First-principles data

Task: estimate the r²SCAN result for ZnSiTeO6 in P42nm.
Answer: computed direct band gap 2.06 eV

Q: What does HSE06 give for Mg2SeS in R-3m?
A: The computed direct band gap is 3.71 eV and the computed band gap in the presence of spin-orbit coupling is 2.75 eV.

Task: estimate the HSE06 result for Mg2GeSe3 in Imm2.
Answer: computed direct band gap 1.84 eV and computed band gap in the presence of spin-orbit coupling 1.61 eV

Q: What does HSE06 give for Bi8TiF6 in P1?
A: The computed direct band gap is 0.92 eV.

Q: What does HSE06 give for LiAlSnS4 in I-4?
A: The computed direct band gap is 3.71 eV.

Task: estimate the r²SCAN+U result for Rb2Ni2(SO4)3 in P213.
Answer: computed direct band gap 4.23 eV

Q: What does HSE06 give for Ba6HfTe4S6 in P-3?
A: The computed direct band gap is 1.05 eV.

Q: What does HSE06 give for BiSeBr in Pnma?
A: The computed direct band gap is 2.37 eV.
In the lab, BiSeBr (Pnma) shows a smallest direct gap of 1.54 eV (film, room-temperature photoluminescence peak).